| crystal | space group | case | observed | theory | volume per atom [Å³ per atom] |
|---|---|---|---|---|---|
| NaCuSe | P4/nmm | - | volume = 19.11 Å³/atom (diffraction) | GGA-PBE | 19.4 |
| YSc₄InN₆ | Amm2 | +2.4% biaxial strain in the (001) plane | - | MACE-MPA-0 (machine-learned potential) | 14.6 |
| Y₅GaN₆ | P-6m2 | - | - | GGA-PBEsol | 16.0 |
| SnSi₃Ge₄ | P-43m | - | - | GGA-PBE | 23.9 |
| AsS | Fm-3m | - | AsS (P21/c): volume = 25.03 Å³/atom (293 K, diffraction) | GGA-PBEsol | 18.8 |
| CaCu5-type lanthanum pentanickel | P6/mmm | -0.5% biaxial strain in the (0001) plane | unstrained LaNi5 (P6/mmm): volume = 14.42 Å³/atom (diffraction) | GGA-PBEsol | 13.6 |
| Mn₂NiMgAl₄ | Pmmm | - | - | GGA-PBE | 14.1 |
| Hf₅S₂Se₈ | P3m1 | - | - | PET-MAD-S 1.6+D3(BJ) (machine-learned potential) | 24.5 |